First-principles data

At the vdW-DF-cx level, layered LiCoO₂ (R3̄m) (uniaxial [0001] strain of +0.5%) shows a lowest optical phonon at the zone centre (negative if imaginary) of 281.2 cm⁻¹.

According to SevenNet-0 (machine-learned potential), Bi2O3 (P-3m1) has a volume of 16 Å³ per atom. Experiment gives Bi2O3 (P-421c) a volume of 16.88 Å³/atom (diffraction).

At the PBE level, AgAl₃ (C2/m) (initial space group C2/m) shows a formation energy of 0.0 eV per atom.

According to r²SCAN, HfWC₂ (R3̄m) (+1.2% equibiaxial strain in (112̄0)) has a computed band gap of 0.0 eV.